Calculated properties

- Cu$_2$HgSnS$_2$Te$_2$ in C2: hybrid DFT (HSE06) volume 25.7 Å^3/atom
- Fe7Ga in Fm-3m: DFT (LDA) net magnetic moment μ 1.97 μB/atom
- PtNi$_5$ in P$\bar{6}$m2, under biaxial strain of +1.5% in the (0001) plane: DFT (PBEsol) volume 11.7 Å^3/atom
- Lu$_2$NBi in P4/nmm: DFT (PBEsol) crystal density 11.22 g/cc, mean nearest-neighbour distance 2.422 angstrom, unit-cell parameter a 4.402 angstrom, lattice constant c 8.755 angstrom, first-shell ⟨d⟩ at the Lu site 2.261 angstrom
- SrCO$_3$ in Ama2: hybrid DFT (HSE06) volume 14.5 Å^3/atom [experimental value: SrCO3 (Pnma): volume = 12.84 Å³/atom (diffraction)]
- LuYO$_4$ in Cm: DFT (r2SCAN) volume 12.6 Å^3/atom
- MgZrSiO$_5$ in Cc: hybrid DFT (HSE06) calculated minimum direct band gap 6.117 eV
- CsNO2 in Imm2: r2SCAN+D3(BJ) (remark: without LO-TO splitting) highest phonon wavenumber at q = 0 (without LO–TO splitting) 1348 1/cm
- CaLa$_2$Ir in R$\bar{3}$m: PET-OMat-S (machine-learned potential) bulk elastic modulus 23 GPa
- YbMn$_2$Sb$_2$ in P$\bar{3}$m1: MACE-MPA-0 (machine-learned potential) ΔE$_f$ -0.22 eV per atom
- Cs4H4TeSSe2 in Cm: DFT (LDA) electron effective mass 0.35 m_e
- LaBiSc2O6 in R3: SevenNet-l3i5 (machine-learned potential) (remark: without LO-TO splitting) highest phonon wavenumber at q = 0 (without LO–TO splitting) 620 1/cm